Formula	Symmetry	Method	Result	experimental value
MoVSe4	P-6m2, #187	rVV10	lowest Γ-point phonon frequency excluding acoustic modes (imaginary reported as negative) 23.00 cm-1	-
PdPt2TeS5	Cm, #8	r2SCAN+D3(BJ)	enthalpy of formation -0.43 eV/atom	-
double perovskite Ba2MgReO6	-	GGA-PBEsol	mass density 7.420 g/cm³; average nearest-neighbor distance ⟨dNN⟩ 2.131 Å; a 8.043 Å; ⟨d⟩ from the Re site to its 6 NNs 1.933 Å	a = 8.08 Å (295 K)
KCe2FeO6	R-3, #148	CHGNet 0.3.0+D3(BJ) (machine-learned potential)	atomic volume 15.5 Å³/atom	-